crystal  symmetry  system  experiment  functional  volume [Å³/atom]
orthorhombic Mg$_{2}$CdPb  Pmm2  -1% equibiaxial strain in (100)  -  MACE-MPA-0 (machine-learned potential)  24.2
AuCu3-type ScPd$_{3}$  -  -  volume = 15.50 Å³/atom (diffraction)  DFT (r2SCAN)  15.8
rhombohedral VNbSiN  R3m  at 4.5 gigapascals  -  PET-OMat-S (machine-learned potential)  12.5
tetragonal BiGaAl$_{2}$Sb$_{4}$  P$\bar{4}$m2  -  -  RPBE  34.4
monoclinic Mn$_{2}$SeTe  Cm  -1% equibiaxial strain in (010)  -  PET-OMat-S (machine-learned potential)  28.6
tetragonal ScHfCu$_{2}$  P4/mmm  -0.5% axial strain in the [100] direction  -  DFT (PBEsol)  16.5
C15 CaPd$_{2}$  Fd$\bar{3}$m  -  -  vdW-DF-cx  18.4
tetragonal Ti$_{2}$Ru$_{3}$RhAl$_{2}$  P4/mmm  +1% equibiaxial strain in (001)  -  DFT (PBEsol)  14.0
orthorhombic SrTiO$_{3}$  Amm2  -1.5% axial strain in the [001] direction  unstrained SrTiO3 (Pm-3m): volume = 11.85 Å³/atom (diffraction)  DFT (PBE)  12.2
trigonal Ge$_{5}$Si$_{3}$  P3m1  +3% equibiaxial strain in (0001)  -  DFT (PBE)  23.6
cubic LiNiAl$_{2}$  Fm$\bar{3}$m  -  -  DFT (LDA)  12.1
trigonal NbWCN  P3m1  -  -  MACE-MPA-0 (machine-learned potential)  10.6
gamma-MoC  -  -  -  DFT (r2SCAN)  10.3
monoclinic Na$_{3}$In$_{2}$CoO$_{6}$  C2/m  -  -  DFT (r2SCAN)  11.4
alpha-CsPbI3  Pm-3m  -  CsPbI3 (Pnma): volume = 44.39 Å³/atom (293 K, diffraction)  DFT (PBEsol)  49.1
monoclinic Mn$_{2}$STe  Cm  -  -  DFT (PBEsol)  21.4
CuAu-ordered InGaP2  P-4m2  +1% biaxial strain in the (001) plane  -  PET-OMat-S (machine-learned potential)  23.8
monoclinic HfTiO$_{4}$  Pc  +0.75% axial strain in the [001] direction  -  DFT (r2SCAN)  10.7
InGaAl2As2Sb2  Pm  +1.2% biaxial strain in the (001) plane  -  DFT (PBE)  28.9
cubic perovskite PbTiO$_{3}$  -  initialized in Pm-3m symmetry  PbTiO3 (P4mm): volume = 12.62 Å³/atom (298 K, diffraction)  PBE+rVV10L  12.3
Ga5P3As2  R3m  -4.5% uniaxial strain along [1-100]  -  GFN1-xTB (tight binding)  22.6
TiSn2  I4/mcm  -  -  DFT (PBEsol)  21.5
orthorhombic Pb$_{2}$ZrTiO$_{6}$  Pmm2  +2.4% equibiaxial strain in (010)  -  AM05+U  14.1
CsPbBrCl$_{2}$ perovskite  P4/mmm  -3% equibiaxial strain in (100)  -  DFT (LDA)  33.5